Calculated properties

We ran BLYP on a (10-10) film of PtAg5 (about 13 Å thick ({11-20} on the underlying hexagonal axes), with Au for the outermost Ag) and found that its E_vac − E_F is 4.49 eV. When monoclinic SrCaHf2Sb4 (P2/m) is calculated with r2SCAN meta-GGA, the V/N is 29.1 Å³/atom. When Ni substituting for Au in Sr5Au2Ag (Fmmm) (1 in 8) is calculated with r2SCAN meta-GGA, the near-Fermi-level density of states (DOS, window half-width ≈ 0.4 eV) is 0.621 states/eV per atom. When monoclinic Cu9Sn2Sb (C2/m) is calculated with r2SCAN meta-GGA, the lattice parameter a is 5.452 angstrom, the unit-cell parameter b is 5.449 angstrom and the unit-cell parameter c is 11.76 angstrom. We ran r2SCAN meta-GGA on the (110) surface of RhAg3Zn4 (P4/mmm) (10.8 Å film) and found that its ⟨d_NN⟩ is 2.642 angstrom, its extent of the slab's atomic coordinates along the surface normal is 8.803 angstrom and its shortest interatomic contact is 2.505 angstrom. When rhombohedral CsBrF6 (R-3m) is calculated with HSE06 hybrid DFT (remark: doubtful), the direction-averaged hole mass m_h (harmonic mean) is 3.725 m_0. When a Ge_Al center (site 2 of 2) in monoclinic Ga2Al3P5 (C2) (1 in 9) is calculated with r2SCAN meta-GGA, the lattice parameter a is 12.21 angstrom, the unit-cell parameter b is 5.470 angstrom, the unit-cell parameter c is 8.654 angstrom, the average bond length at the dopant site (4 nearest neighbors) is 2.392 angstrom and the relative variation of the volume per atom is 0.045 %. When orthorhombic AgCu9 (Cmmm) is calculated with DFT (PBEsol), the lowest optical phonon frequency at Γ (imaginary shown as negative) is 96.31 1/cm. We ran HSE03 on tetragonal MgV2O4 (I41/amd) and found that its near-Fermi-level density of states (DOS, window half-width ≈ 0.4 eV) is 0.001 states/eV per atom and its highest spin magnetic moment among all atomic sites is 1.635 μB. Experimentally, MgV2O4 (I41/amd) has an ordered moment of 0.7 μB (for V, neutron diffraction). We ran MACE-MPA-0 (machine-learned potential) on orthorhombic LaYNiCu (Amm2) and found that its lowest optical phonon frequency at Γ (imaginary shown as negative) is 81.67 1/cm. We ran HISS on tetragonal La2FeZnC (P4/mmm) and found that its near-Fermi-level density of states (DOS, window half-width ≈ 0.4 eV) is 0.421 states/eV per atom. When the (010) surface of orthorhombic Y3GaSe2 (Immm) (8.6 Å film) is calculated with HSEsol, the E_vac − E_F is 3.39 eV. We ran AM05 on a Mn_Si center in alpha-FeSi2 (1 in 16) and found that its near-Fermi-level density of states (DOS, window half-width ≈ 0.4 eV) is 0.413 states/eV per atom, its spin polarisation in the vicinity of the Fermi level is 7.68 %, its M_tot per cell is 4.055 μB and its highest spin magnetic moment among all atomic sites is 3.071 μB. When hexagonal K2HfH6 (P-62m) is calculated with DD-PBE0, the computed maximum gap around the Fermi energy is 5.859 eV and the computed occupied-unoccupied gap is 5.859 eV. We ran DFT-LDA on a Se_S center in cubic MgSc3S (Pm-3m) (25% Se) and found that its near-Fermi-level density of states (DOS, window half-width ≈ 0.4 eV) is 0.922 states/eV per atom. We ran DFT (PBEsol) on hexagonal Sc4ZnC2Bi (P-6m2) (remark: without LO-TO splitting) and found that its ω_max(Γ) is 497 1/cm.